DFT results

With HSEsol, we obtain for tetragonal barium titanate (space group P4mm) an atomic volume of 12.5 Å3/atom. In the lab, it shows a volume of 12.86 Å³/atom (diffraction).
With PBE+U, we obtain for dwornikite (NiSO₄·H₂O) an effective isotropic shear modulus μ of 32.4 GPa, a Young's modulus of a randomly oriented polycrystal of 82.0 GPa, a ν_iso of 0.267, an elastic stiffness constant C11 of 144 GPa, an elastic stiffness constant C12 of 61.6 GPa and an elastic stiffness constant C13 of 32.2 GPa.
Calculations on molybdenum sesquisulfide (space group P2₁/m) with r2SCAN yield a length of lattice vector a of 6.135 Å, a length of lattice vector b of 3.211 Å, a unit-cell parameter c of 8.694 Å and a unit cell parameter beta of 102.59 degrees.
Calculations on trigonal Se (space group P3221) with HSEsol (remark: of the electrons alone, at long wavelengths) yield a n of 2.95 and a birefringence magnitude of 0.683. In the lab, it shows a refractive index of 2.78 (trigonal, at 10000 nm, in the basal plane, 300 K, constant from 9 to 23 um) and a size of the birefringence of 1.04 (trigonal).
Calculations on pyrochlore ytterbium titanate with BLYP yield a magnetic moment of 0.18 Bohr magnetons per atom.
Calculations on post-perovskite calcium iridate with r2SCAN+D3 (remark: in its own antiferromagnetic order) yield a magnetic moment of 0.00 Bohr magnetons per atom. As measured, it has a saturation moment per atom of 0.008 μB (polycrystal, 5 K, SQUID magnetometry).
Calculations on palladium(II) selenide (space group P4₂/mbc) with r2SCAN0 yield a calculated band gap Eg of 1.69 eV. In the lab, PdSe (P42/m) shows a band gap of 0.2 eV (thermal gap).
Calculations on 1T-platinum disulfide with LDA yield an atomic volume of 16.6 Å3/atom. In experiments on PtS2 (P-3m1), the volume is 18.26 Å³/atom (diffraction).